Simulation summary

Formula; Space group; System; lab value; Method; Remark; Result
CrFeCo2N4; No. 8; -1% biaxial strain in the (001) plane; -; DFT-r2SCAN; -; "longest N bond length in the first coordination shell 1.876 Å; (001) out-of-plane strain 1.348 %"
HfRuTi2O8; No. 89; -; -; DFT-PBE; doubtful: the gap is so narrow that the bands may be crossed or inverted; calculated smallest direct gap 0.315 eV
ordered Ti0.5Zr0.5S2; No. 156; -; -; GLLB-SC; -; electron band mass 1.00 m_0
MgCu2TiTe4; No. 82; -; -; DFT-PBEsol; -; calculated smallest direct gap 0.858 eV
monoclinic Ga2S3; No. 9; -; band gap = 3.05 eV (monoclinic, single crystal, 300 K, thermoreflectance); DFT-PBE; -; calculated smallest direct gap 1.589 eV
ordered Sn0.2Si0.8C; No. 8; -; -; GFN1-xTB (tight binding); -; frequency of the lowest Γ-point optical mode (negative values denote imaginary frequencies) 135.4 cm-1
CdAl; Fd-3m; -; -; MACE-MPA-0 (machine-learned potential); without LO-TO splitting; maximum zone-center phonon frequency (no LO-TO splitting) 148 cm-1
Ca2AlTaO6; I4/m; at 16 GPa; -; HSE06@PBE; -; calculated VBM–CBM gap 6.18 eV
Mn2CoFe; No. 123; -; -; WC; -; "DOS near E_F (about ±0.2 eV) 0.992 states/eV per atom; mean Fermi velocity ⟨v_F⟩ 2.271 10⁵ m/s; spin polarization near E_F 81.34 %; highest spin moment of any atom 2.585 Bohr magnetons"
Na3BrI2; No. 164; +3% biaxial strain in the (0001) plane; -; PET-OMAD-S (machine-learned potential); -; "E(ε) − E(0) 4.383 meV atom⁻¹; mean in-plane stress (negative in compression) 0.741 GPa"
ordered TiGe0.5Si1.5; No. 21; -; -; DFT-PBEsol; -; DOS near E_F (about ±0.4 eV) 0.362 states/eV per atom
Ni3Pd; No. 225; at 8 GPa; -; MEAM (force field); -; volume per atom 11.6 Å3/atom
CdInAlO4; Imma; -; -; DFT-PBE; -; "unit cell dimension a 6.085 Å; cell length b 6.424 Å; length of lattice vector c 8.959 Å; crystallographic density D_x 6.035 g/cm^3; mean nearest-neighbor separation 2.025 Å; minimum first-shell coordination distance d_min of In 2.169 Å"
ZrSi2; No. 63; +1% biaxial strain in the (001) plane, other dimensions held; -; DFT (LDA); -; DOS near E_F (about ±0.2 eV) 0.240 states/eV per atom
ordered Hf0.25Zr0.75O2; No. 115; +1.5% biaxial strain in the (001) plane; -; SCAN; -; calculated smallest direct gap 4.452 eV
SnSiO4; Imm2; -; -; HSE06@PBE; -; calculated smallest direct gap 4.622 eV
La2ScNbO7; Ama2; -; -; DFT (LDA); -; formation energy per atom -3.69 eV atom⁻¹
SnO; Pmn21; -1% uniaxial strain along [001]; unstrained SnO (tetragonal, P4/nmm): density = 6.446 g/cm³; PBE+D3(BJ); -; "unit cell dimension a 3.356 Å; crystallographic density D_x 6.068 g/cm^3; mean nearest-neighbor separation 2.154 Å; minimum first-shell coordination distance d_min of O 2.154 Å; mean transverse normal strain 0.219 %"
PbSi5N8; No. 166; +4.5% biaxial strain in the (0001) plane, other dimensions held; -; DFT-PBEsol; doubtful; static ε_r 19.5
ZnO; No. 216; +3.6% shear strain between [001] and [110]; -; Tersoff (force field); -; "E(ε) − E(0) 2.702 meV atom⁻¹; tangential stress 2.035 GPa"
Cd2Zn3Se2Te3; No. 8; -; -; revPBE; -; formation energy per atom -0.49 eV atom⁻¹
Mg2GaAl3O8; No. 8; -; -; PBE+D3(BJ); doubtful: it includes the strain energy of another functional's geometry; formation energy per atom -2.59 eV atom⁻¹
Fe3PdN; Pm-3m; +2.4% biaxial strain in the (001) plane; -; DFT (LDA); -; "DOS near E_F (about ±0.2 eV) 1.001 states/eV per atom; spin polarization near E_F -58.09 %; highest spin moment of any atom 2.516 Bohr magnetons"
HfGeW2O10; Pmm2; -2% biaxial strain in the (001) plane; -; DFT-PBEsol; -; volume per atom 12.2 Å3/atom
CuAu-ordered Ga0.5In0.5P; -; +2.4% biaxial strain in the (001) plane; -; PET-OMat-S (machine-learned potential); -; volume per atom 24.1 Å3/atom
Ti2NbVO8; No. 8; +2% biaxial strain in the (001) plane; -; DFT-PBEsol; -; net magnetization 0.17 μB per atom
WS2; P63/mmc; +2% uniaxial strain along [11-20], other dimensions held; unstrained WS2 (P63/mmc): band gap = 1.35 eV (indirect, bulk); GW (G₀W₀@PBE); -; calculated VBM–CBM gap 1.35 eV
SrRuO3; C2/m; -; SrRuO3 (Pnma): volume = 12.08 Å³/atom (diffraction); SevenNet-l3i5 (machine-learned potential); -; volume per atom 13.4 Å3/atom
Nb2S5; No. 65; -; -; DFT-PBE; -; density of states at the Fermi energy 0.652 states/eV per atom
ScBi; Fm-3m; at 16 GPa; -; DFT-r2SCAN; -; volume per atom 22.8 Å3/atom
EuGa4; No. 139; +4.5% biaxial strain in the (001) plane; unstrained EuGa4 (I4/mmm): saturation moment per atom = 1.38 μB (single crystal, in a saturating field, saturation magnetization); LDA (VWN); -; net magnetization 1.38 μB per atom
ordered Ge0.3125Si0.6875; No. 6; -; -; rSCAN; -; calculated VBM–CBM gap 0.43 eV